Simulation summary

In experiments on IrTi (P4/mmm), the volume is 15.21 Å³/atom (diffraction). We ran LDA on tetragonal IrTi and found that its mean atomic volume is 14.3 Å^3/atom.
We ran TM on CaPb4Te5 [I4/m] and found that its mean atomic volume is 33.5 Å^3/atom.